{"compound": "hexagonal Mn3Pt", "space_group": "No. 194", "method": "r2SCAN", "average volume per atom [A^3/atom]": 14.6, "measured": "Mn3Pt (Pm-3m): volume = 14.08 Å³/atom (diffraction)"}
{"compound": "trigonal CaMg2P2", "space_group": "No. 164", "method": "AFQMC on cohesion (with the RPA's size correction)", "AFQMC atomization energy per atom [eV atom⁻¹]": 3.535, "fraction of the cohesive energy due to electron correlation [%]": 38}
{"compound": "tetragonal CaMnFeGe2", "space_group": "No. 119", "system": "(001) slab", "method": "r2SCAN", "electron work function [eV]": 2.68}
{"compound": "orthorhombic Co2Sc2O3Se2", "space_group": "No. 71", "method": "r2SCAN+U", "calculated energy gap [eV]": 2.17}
{"compound": "orthorhombic SrMnN2", "space_group": "No. 61", "method": "r2SCAN", "E_form [eV atom⁻¹]": -0.71}
{"compound": "tetragonal Be2TeSe", "space_group": "No. 122", "method": "a learned potential, Reuss's bound at 300 K, on a structure that the potential relaxed and DFT didn't", "Reuss bulk modulus at 300 K from a machine-learning interatomic potential [GPa]": 71.6}
{"compound": "hexagonal TiCo7", "space_group": "No. 187", "method": "r2SCAN", "E_form [eV atom⁻¹]": 0.01}
{"compound": "rhombohedral Sb2TeI", "space_group": "No. 166", "system": "(0001) slab", "method": "r2SCAN+rVV10", "valence band maximum below the vacuum level [eV]": 4.31}
{"compound": "triclinic Fe7Co4Ga", "space_group": "No. 2", "system": "(12-1) slab", "method": "r2SCAN", "electron work function [eV]": 4.82}
{"compound": "rhombohedral Hf4TiC5", "space_group": "No. 166", "method": "r2SCAN", "net spin moment [μB per atom]": 0.00}
{"compound": "orthorhombic NiRu3Ga4", "space_group": "No. 47", "system": "(111) slab, non-spin-polarized", "method": "r2SCAN", "surface energy γ [J/m2]": 2.02}
{"compound": "perovskite calcium ferrate(IV)", "space_group": "No. 62", "method": "r2SCAN", "average volume per atom [A^3/atom]": 10.5}
{"compound": "rhombohedral Ca2MnWO6", "space_group": "No. 146", "method": "HSE06", "calculated energy gap [eV]": 3.43}
{"compound": "cubic YZrFe4", "space_group": "No. 216", "method": "r2SCAN+DMFT at 600 K with a fixed double counting", "magnetic-ion character at the poorer band edge in DMFT, set to 0 if gapless or if a wide band determines the gap [%]": 0.00}
{"compound": "orthorhombic cesium dihydrogen arsenate (CsH2AsO4)", "space_group": "No. 43", "method": "r2SCAN+rVV10", "average volume per atom [A^3/atom]": 15.5, "measured": "volume = 15.72 Å³/atom (diffraction)"}
{"compound": "orthorhombic TlFeO3", "space_group": "No. 62", "method": "HSE06", "average altermagnetic splitting ⟨ΔE⟩ from HSE06 [eV]": 0.0263}
{"compound": "orthorhombic perovskite terbium orthoferrite", "method": "r2SCAN", "remark": "4f moments left out", "net spin moment [μB per atom]": 0.00}
{"compound": "cubic ScRhSe", "space_group": "No. 216", "method": "r2SCAN", "shear modulus of elasticity [GPa]": 39, "elastic modulus [GPa]": 107}
{"compound": "half-Heusler NbRhSn", "system": "(210) slab", "method": "r2SCAN", "surface energy γ [J/m2]": 2.11}
{"compound": "monoclinic phosphorus (P)", "space_group": "No. 12", "method": "G0W0@r2SCAN", "calculated direct bandgap Eg,dir (G0W0 with SOC) [eV]": 4.64, "calculated ΔEg (direct minus fundamental, SOC-corrected G0W0) [eV]": 0.37}
{"compound": "manganese aluminate spinel", "method": "the RPA on formation and cohesion (on r2SCAN's orbitals)", "remark": "from α-Mn and O2 molecules", "E_f (RPA) [eV atom⁻¹]": -3.029, "measured": "formation enthalpy = -501.4 kcal/mol (spinel, 298 K)"}
{"compound": "tetragonal NaBeAsO4", "space_group": "No. 82", "method": "r2SCAN", "net spin moment [μB per atom]": 0.00}
{"compound": "Li2Ca2P6O18·8H2O", "space_group": "P-1", "method": "r2SCAN+rVV10", "shear modulus of elasticity [GPa]": 21, "elastic modulus [GPa]": 55}
{"compound": "hexagonal LuInO3", "space_group": "No. 185", "method": "r2SCANh", "E_form [eV atom⁻¹]": -2.84}
{"compound": "monoclinic Ba3RuO6", "space_group": "No. 14", "method": "r2SCAN", "E_form [eV atom⁻¹]": -2.27}
{"compound": "cubic Zr6Co23", "space_group": "No. 225", "method": "r2SCAN", "shear modulus of elasticity [GPa]": 88, "elastic modulus [GPa]": 226}
{"compound": "tetragonal RhAg8", "space_group": "No. 139", "system": "(301) slab", "method": "r2SCAN", "electron work function [eV]": 4.52}
{"compound": "GeV2O6", "space_group": "P-1", "method": "G0W0@HSE06", "minimum spin-conserving direct band gap (HSE06+G0W0) [eV]": 2.66, "splitting between majority- and minority-spin conduction band edges in HSE06-based G0W0 [eV]": 0.55, "HSE06+G0W0 band gap [eV]": 2.25, "exchange splitting of the valence band maximum from G0W0 on top of HSE06 [eV]": 1.50}
{"compound": "CaSnF6", "space_group": "R-3", "method": "r2SCAN+rVV10", "E_form [eV atom⁻¹]": -3.35}
{"compound": "InSiAs", "space_group": "Imm2", "method": "r2SCAN+rVV10", "E_form [eV atom⁻¹]": -0.15}
{"compound": "tetragonal Ti2SnO6", "space_group": "No. 136", "method": "r2SCAN", "average volume per atom [A^3/atom]": 11.0}
{"compound": "MnPd2", "space_group": "Pnma", "method": "r2SCAN+DMFT at 600 K with a fixed double counting, paramagnetic", "Eg (DMFT, paramagnetic) [eV]": 0.0, "largest single-axis instantaneous local moment from dynamical mean-field theory [μB]": 4.17, "long-lived local magnetic moment (DMFT) [μB]": 4.09}